tetragonal SnTi$_3$Se$_8$ (tin titanium selenide) (P-4)
functional: PBEsol
cell length a: 5.655 Å
c: 10.29 Å
ρ: 4.513 g/cc
avg. NN distance r$_{NN}$: 2.403 Å

Si4GeCSn2 (Cm), +0.75% biaxial strain in the (001) plane
functional: r2SCAN
cell length a: 14.58 Å
b-axis lattice constant: 3.897 Å
c: 6.705 Å
ρ: 4.286 g/cc
avg. NN distance r$_{NN}$: 2.213 Å
shortest bond length from C to its first coordination sphere: 1.936 Å

monoclinic C$_2$N$_2$NbTi$_5$ (C2), -2% biaxial strain in the (001) plane
functional: r2SCAN
cell length a: 8.924 Å
b-axis lattice constant: 5.185 Å
c: 5.786 Å
ρ: 5.574 g/cc
avg. NN distance r$_{NN}$: 2.082 Å
shortest bond length from N to its first coordination sphere: 2.072 Å

trigonal CdGeSb2Se5 (P3m1), -1% biaxial strain parallel to (0001)
functional: rev-vdW-DF2
cell length a: 4.020 Å
c: 16.11 Å
ρ: 6.067 g/cc
avg. NN distance r$_{NN}$: 2.810 Å
shortest bond length from Cd to its first coordination sphere: 2.825 Å
largest Cd–ligand distance in the first coordination shell: 2.840 Å

trigonal NbW$_2$MoS$_8$ (niobium tungsten molybdenum sulfide) (P3m1)
functional: r2SCAN+D3(BJ)
cell length a: 3.208 Å
c: 24.57 Å
ρ: 6.167 g/cc
avg. NN distance r$_{NN}$: 2.419 Å
shortest bond length from W to its first coordination sphere: 2.413 Å
largest W–ligand distance in the first coordination shell: 2.413 Å

LiOsO3 (R-3c), +0.75% biaxial strain in the (0001) plane
functional: PBE
cell length a: 5.186 Å
c: 13.10 Å
ρ: 8.005 g/cc
avg. NN distance r$_{NN}$: 1.942 Å
shortest bond length from O to its first coordination sphere: 1.936 Å
largest O–ligand distance in the first coordination shell: 1.966 Å
measured: unstrained LiOsO3 (centrosymmetric R-3c): a = 5.07, c = 13.224 Å (300 K, neutron diffraction)

ilmenite CdSnO3 (R-3), +2.4% uniaxial strain along [0001]
functional: PBEsol
cell length a: 5.462 Å
c: 15.35 Å
ρ: 7.010 g/cc
avg. NN distance r$_{NN}$: 2.098 Å
shortest bond length from O to its first coordination sphere: 2.063 Å
largest O–ligand distance in the first coordination shell: 2.238 Å
measured: unstrained CdSnO3 (R-3): a = 5.453, c = 14.96 Å; unstrained CdSnO3 (perovskite type, Pnma): density 7.615 g/cm³ (X-ray cell volume)

trigonal Zr$_3$Mo$_2$AlN$_6$ (zirconium molybdenum aluminum nitride) (P3m1), -1.5% uniaxial strain along [0001]
functional: PBEsol
cell length a: 2.978 Å
c: 16.62 Å
ρ: 7.503 g/cc
avg. NN distance r$_{NN}$: 2.175 Å
shortest bond length from N to its first coordination sphere: 2.035 Å
largest N–ligand distance in the first coordination shell: 2.283 Å

monoclinic PdNi$_3$Ge$_4$ (palladium nickel germanide) (Pm), -2.4% uniaxial strain along [100]
functional: PBE
cell length a: 5.374 Å
b-axis lattice constant: 3.560 Å
c: 6.016 Å
ρ: 8.266 g/cc
avg. NN distance r$_{NN}$: 2.390 Å
shortest bond length from Ni to its first coordination sphere: 2.326 Å

orthorhombic Cu$_6$STe$_5$ (Pmm2)
functional: PBE+D3(BJ)
cell length a: 3.267 Å
b-axis lattice constant: 3.911 Å
c: 19.19 Å
ρ: 7.120 g/cc
avg. NN distance r$_{NN}$: 2.510 Å
shortest bond length from Cu to its first coordination sphere: 2.262 Å

orthorhombic Al$_2$In$_2$PSb$_3$ (Pmm2)
functional: PBEsol
cell length a: 4.375 Å
b-axis lattice constant: 8.699 Å
c: 6.157 Å
ρ: 4.818 g/cc
avg. NN distance r$_{NN}$: 2.578 Å

orthorhombic MnVO$_4$ (manganese vanadium oxide) (Cmmm), -2% biaxial strain in the (001) plane
functional: PBE
cell length a: 6.227 Å
b-axis lattice constant: 6.307 Å
c: 2.915 Å
ρ: 4.928 g/cc
avg. NN distance r$_{NN}$: 1.897 Å
shortest bond length from V to its first coordination sphere: 1.886 Å

orthorhombic ordered Ge$_{0.5}$Si$_{0.5}$O$_2$ (Imm2), at 7.5 GPa
functional: r2SCAN
cell length a: 5.369 Å
b-axis lattice constant: 7.711 Å
c: 9.022 Å
ρ: 2.929 g/cc
avg. NN distance r$_{NN}$: 1.620 Å

orthorhombic W-Ag compound W$_2$Ag (Fmmm), -1.5% uniaxial strain along [100]
functional: PBE
cell length a: 3.148 Å
b-axis lattice constant: 4.451 Å
c: 14.19 Å
ρ: 15.88 g/cc
avg. NN distance r$_{NN}$: 2.720 Å
shortest bond length from W to its first coordination sphere: 2.716 Å

Pr2TiAlO6 (R-3)
functional: PBE
cell length a: 5.482 Å
c: 13.27 Å
ρ: 6.532 g/cc
avg. NN distance r$_{NN}$: 2.031 Å
shortest bond length from Pr to its first coordination sphere: 2.474 Å
largest Pr–ligand distance in the first coordination shell: 2.474 Å

trigonal elemental selenium, -1.6% biaxial strain in the (0001) plane
functional: PBE+D3(BJ)
cell length a: 3.993 Å
c: 5.178 Å
ρ: 5.502 g/cc
avg. NN distance r$_{NN}$: 2.451 Å
shortest bond length from Se to its first coordination sphere: 2.451 Å
largest Se–ligand distance in the first coordination shell: 2.451 Å
measured: unstrained Se (gray, P3121): a = 4.36, c = 4.95 Å (298 K); unstrained Se (grey, P3121): density 4.8 g/cm³ (298 K)

tetragonal ordered In$_{0.75}$Ga$_{0.25}$Te (I422)
functional: PBE
cell length a: 8.452 Å
c: 7.172 Å
ρ: 5.994 g/cc
avg. NN distance r$_{NN}$: 3.031 Å
shortest bond length from In to its first coordination sphere: 2.851 Å
largest In–ligand distance in the first coordination shell: 3.586 Å

wurtzite aluminium arsenide (P6$_3$mc)
functional: PBEsol
cell length a: 4.007 Å
c: 6.587 Å
ρ: 3.695 g/cc
avg. NN distance r$_{NN}$: 2.457 Å
measured: AlAs (F-43m): density 3.7 g/cm³

WReS2Se2 (P3m1)
functional: PBE+D3(BJ)
cell length a: 3.185 Å
c: 12.44 Å
ρ: 8.997 g/cc
avg. NN distance r$_{NN}$: 2.441 Å

trigonal ordered CdSe$_{0.5}$Te$_{0.5}$ (P3m1), -3% biaxial strain in the (0001) plane
functional: PBE
cell length a: 4.382 Å
c: 7.569 Å
ρ: 5.691 g/cc
avg. NN distance r$_{NN}$: 2.699 Å
shortest bond length from Cd to its first coordination sphere: 2.664 Å
largest Cd–ligand distance in the first coordination shell: 2.843 Å

tetragonal Mg$_2$SnCdO$_4$ (magnesium tin cadmium oxide) (P4/mmm)
functional: PBEsol
cell length a: 3.283 Å
c: 9.273 Å
ρ: 5.713 g/cc
avg. NN distance r$_{NN}$: 2.237 Å

monoclinic GeSiTiZr (Pm)
functional: PBEsol
cell length a: 5.193 Å
b-axis lattice constant: 3.743 Å
c: 6.802 Å
ρ: 6.025 g/cc
avg. NN distance r$_{NN}$: 2.574 Å
∠(a, c) of the conventional cell: 90.91 °

Fe2Co2Ni3 (I4mm)
functional: PBE
cell length a: 2.496 Å
c: 24.95 Å
ρ: 8.668 g/cc
avg. NN distance r$_{NN}$: 2.489 Å

rhombohedral Ce-Y compound CeY (R-3m)
functional: PBE
cell length a: 3.511 Å
c: 17.34 Å
ρ: 6.163 g/cc
avg. NN distance r$_{NN}$: 3.511 Å